Computed values

Formula & Symmetry & Case & Method & Result & experimental value \\
\hline
Mn$_{3}$ZnC & Pm-3m, cubic & - & DFT (PBEsol) & mean density of states in a window of roughly ±0.2 eV centred on E$_{F}$ 1.015 states/eV per atom; DOS spin polarization near E$_{F}$ -31.01 %; maximum site-projected spin moment 1.718 Bohr magnetons & ordered moment 1.3 μB (powder, for Mn, 295 K, neutron diffraction) \\
HfSnS$_{2}$Te$_{2}$ & P3m1, trigonal & +3% strain along the [11-20] axis, no transverse cell relaxation & MS-B86bl & mean density of states in a window of roughly ±0.2 eV centred on E$_{F}$ 0.181 states/eV per atom & - \\